DFT results

crystal & symmetry & system & theory & remark & result & experimental value \\
\hline
triclinic Mg$_2$Hf$_5$O$_{12}$ & #1 & - & r²SCAN & - & high-frequency dielectric constant 4.13; lowest zone-centre optical mode frequency 99 cm-1; frequency of the highest optical mode at the Γ point (LO–TO splitting included) 748 cm-1 & - \\
Pb15RhS32 & P1 & - & HSE & - & calculated band-gap energy 0.18 eV & - \\
bcc Ta & - & - & r²SCAN & - & weighted surface energy γ̄ (Wulff shape) 2.66 J/m^2; surface area fraction of the dominant form on the equilibrium crystal shape 55 %; flatness of the crystal's equilibrium form 1; elongation of the equilibrium morphology 1; sphericity Ψ of the equilibrium particle shape 0.97; formation energy of a 5 nm nanoparticle 0.372 eV/atom & mean surface energy = 2.8 J/m² (bcc) \\
monoclinic CsTeO$_3$F & #14 & - & an optimally tuned hybrid with spin-orbit coupling & - & calculated band-gap energy 6.10 eV & - \\
rhombohedral Bi$_2$S$_3$ & #166 & - & HSE06+D3 & - & formation energy from the elements -0.39 eV/atom & Bi2S3 (Pnma): formation enthalpy = -143.1 kJ/mol (298 K, tabulated standard enthalpy of formation) \\
CsTaO3 & Pbcm & (120) surface & r²SCAN & - & specific surface energy 0.25 J/m^2 & - \\
Al5O8 & P63mc & - & r²SCAN & - & G 94 GPa; modulus of elasticity 244 GPa & - \\
trigonal AgScIn$_7$Al$_7$O$_{24}$ & #156 & - & r²SCANh & - & net magnetic moment μ 0.00 μB/atom & - \\
orthorhombic Os$_4$GeSi$_5$ & #18 & - & r²SCAN & - & electronic part of the relative permittivity at the r²SCAN level 17.87 & - \\
hexagonal Hf$_5$Sn$_2$B$_8$ & #187 & - & r²SCAN & - & weighted surface energy γ̄ (Wulff shape) 1.34 J/m^2; surface area fraction of the dominant form on the equilibrium crystal shape 64 %; flatness of the crystal's equilibrium form 3.49; elongation of the equilibrium morphology 1; sphericity Ψ of the equilibrium particle shape 0.71; formation energy of a 5 nm nanoparticle -0.702 eV/atom & - \\
Al3AsP2 & Cmc21 & - & DD-r²SCANH with spin-orbit coupling & - & difference between the lowest direct and fundamental band gaps (E$_{dir}$ − E$_g$) in DD-r2SCANH 0.29 eV & - \\
orthorhombic NiAl$_3$Si$_2$O$_{10}$ & #34 & - & HSE & - & calculated lowest direct bandgap 3.04 eV & - \\
Th2O2S & P-3m1 & (10-12) surface & r²SCAN & - & work function Φ 2.54 eV & - \\
Ba4Mn2O7 & Cmce & - & r²SCAN & - & net magnetic moment μ 0.00 μB/atom & - \\
monoclinic V$_2$Sb$_2$O$_7$ & #14 & - & r²SCAN+U & the magnetic order is undecided & net magnetic moment μ 0.00 μB/atom & - \\
orthorhombic ThCo$_2$Si & #63 & - & vdW-DF-cx & - & mean atomic volume 15.9 Å^3/atom & - \\
Mo2Sn30Ge15Si15Sb2 & P1 & - & r²SCAN & - & maximum local magnetic moment 2.09 μ_B; saturation magnetic polarisation J$_s$ 0.00 T; magnetic energy difference ΔE = E$_{other}$ − E$_{FM}$ (lowest-energy other order) -6 meV per magnetic atom & - \\
Li2MoN2 & P63/mmc & - & r²SCANh & - & mean atomic volume 8.6 Å^3/atom & - \\
monoclinic Mg$_{11}$As$_4$Se$_5$ & #12 & - & r²SCAN & - & D$_{calc}$ 3.19 g cm⁻³; E$_{compound}$ − E$_{competing}$ phases 32 meV atom⁻¹; crystal binding energy relative to isolated atoms 3.25 eV/atom & - \\
Ba2AgAsSe & P63/mmc & - & G0W0@r²SCAN (with r²SCAN's spin-orbit coupling added) & - & calculated minimum direct band gap (G0W0+SOC) 1.24 eV; calculated energy difference between the lowest direct and fundamental quasiparticle gaps (G₀W₀ including spin–orbit coupling) 0.08 eV & - \\
trigonal Ir$_3$Pt$_7$Ge$_2$ (0001) & #156 & - & r²SCAN+rVV10 & - & specific surface energy 1.82 J/m^2 & - \\
cubic BaPtSi (110) & #198 & - & GGA-PBEsol & - & work function Φ 2.27 eV & - \\
orthorhombic LiCrF$_6$ (201) & #33 & - & r²SCAN+U+rVV10 & may be polar & specific surface energy 0.17 J/m^2 & - \\
orthorhombic PdSiSe & #29 & - & r²SCAN+rVV10 & - & calculated lowest direct bandgap 0.73 eV & - \\